DFT results

## tetragonal HfNbC2 in P4/mmm, m/n superlattice, m = 1, n = 1
DFT-r2SCAN results
bulk modulus K: 278 GPa

## B11 ZrAg in P4/nmm, pressure: 9 GPa
MEAM (force field) results
mean atomic volume: 18.5 Å^3/atom
lab value: ZrAg (P4/nmm) at ambient pressure: volume = 19.85 Å³/atom (diffraction)

## CaNi2Si2 in I4/mmm, on the lattice of LaNi2Si2
DFT-r2SCAN results
electronic DOS in a window of about ±0.2 eV centered on the Fermi energy: 0.568 states/eV per atom
Drude ħω_p (rms average over x, y and z): 5.469 eV
Drude ħω_p (ab-plane component): 5.511 eV
Drude ħω_p (c-axis component): 5.384 eV
bulk resistivity × MFP, directional mean: 9.757 10⁻¹⁶ Ω m²
ρλ perpendicular to the c-axis: 9.089 10⁻¹⁶ Ω m²

## tetragonal strontium molybdate
DFT-r2SCAN results
electron effective mass: 2.55 m_e

## trigonal Ga2AlN3 in P-3m1, with the lattice vectors of Sc2AlN3
DFT-HSE06 results
computed electronic band gap: 1.99 eV
lab value: Ga2AlN3 (alloy, P63mc): band gap = 4.09 eV (film, photoluminescence peak)

## zincblende cadmium(II) sulfide in F-43m, pressure: 6 GPa
DFT-PBE results
electron effective mass: 0.13 m_e
lab value: CdS (phase not stated) at ambient pressure: electron mass = 0.21 m_e (averaged effective mass)

## FeSi-type ruthenium monosilicide in P213
DFT-PBEsol results
bulk modulus K: 231 GPa

## fcc copper
PW91 results
electronic DOS in a window of about ±0.4 eV centered on the Fermi energy: 0.326 states/eV per atom